Simulation summary

Lu$_2$In$_3$Ga$_3$N$_8$ in P3m1 was studied in HSE06, where its calculated direct band gap equals 1.586 eV.

Within ωB97X, Na2CuAg3Cl6 in C2 (-1.2% biaxial strain in the (100) plane) is found to have a calculated direct band gap of 7.443 eV.

Within HSE06, AgInS$_2$O$_8$ in C2/m is found to have a calculated direct band gap of 4.766 eV.

AgPS in Pnma was studied in r2SCAN, where its calculated direct band gap equals 0.515 eV.

Within WC, Al$_2$PSb in R3m is found to have a calculated direct band gap of 0.522 eV.

Within PBEsol, BaSrAl$_2$Ga$_2$O$_8$ in P$\bar{3}$ is found to have a calculated direct band gap of 3.592 eV.

Al$_6$NP$_5$ in Pmm2 was studied in r2SCAN+D3(BJ)-ATM, where its calculated direct band gap equals 0.845 eV.

InGaP$_2$ in R3m was studied in r2SCAN, where its calculated direct band gap equals 1.198 eV. Experimentally, Ga0.5In0.5P (alloy, F-43m) has a band gap of 1.92 eV (298 K, totally disordered alloy, near 1:1 Ga:In).

Within HSE06+D3(BJ), beta-gallium telluride (+3.6% shear, axes [11$\bar{2}$0] and [1$\bar{1}$00]) is found to have a calculated direct band gap of 1.470 eV, a strain energy of 3.770 meV atom⁻¹ and a tangential stress of 1.206 GPa. In experiments on GaTe (P63/mmc), the smallest direct gap is 1.45 eV (film, optical transmission).

CaIn$_2$TiO$_6$ in R3 was studied in MS-PBEl, where its calculated direct band gap equals 2.993 eV.

Within evGW@r2SCAN, La$_2$NbAsO$_8$ in I$\bar{4}$m2 (under biaxial strain of +2% in the (100) plane) is found to have a calculated direct band gap of 7.792 eV.

Within PBEsol, YGaCO in R-3m (on the lattice of ScGaCO) is found to have a calculated direct band gap of 1.492 eV.

Within HSE12, LiC$_2$S$_2$ in C2/m is found to have a calculated direct band gap of 2.340 eV.

Within RS-DDH, KTaO3 in R-3 is found to have a calculated direct band gap of 7.436 eV. In the lab, KTaO3 (Pm-3m) shows a smallest direct gap of 4.35 eV (single crystal, spectroscopic ellipsometry).

Sr$_2$GaNbO$_6$ in Fm$\bar{3}$m was studied in HSE06, where its calculated direct band gap equals 4.862 eV. Measurements on Sr2GaNbO6 (I4/m) find a band gap of 3.8 eV (powder, diffuse reflectance).

Within HISS, AgLa$_2$C$_3$O$_9$F in P$\bar{6}$m2 is found to have a calculated direct band gap of 5.932 eV.